crystal, space group, experiment, functional, mean atomic volume [Å³ per atom]
Mg2CoZn2Ag, "C2/m, No. 12", -, PBEsol, 15.4
In2GaBSb4, Pmm2, -, PET-OMAD-S (machine-learned potential), 28.2
NaKTe, "P-62m, No. 189", NaKTe (Pnma): volume 33.78 Å³/atom (diffraction), MACE-MPA-0 (machine-learned potential), 36.1
KYSTe, "R3m, No. 160", -, PET-MAD-S 1.6 (machine-learned potential), 30.4
SeS2, C2, -, r²SCAN+D3(BJ), 25.6
ordered AuAlSe1.5Te0.5, "C2, No. 5", -, PET-MAD-S 1.6 (machine-learned potential), 25.5
Cd6Se5S, "P31m, No. 157", -, PBEsol, 27.5
SrScZn2Ga2, "P-3m1, No. 164", -, r2SCAN, 20.9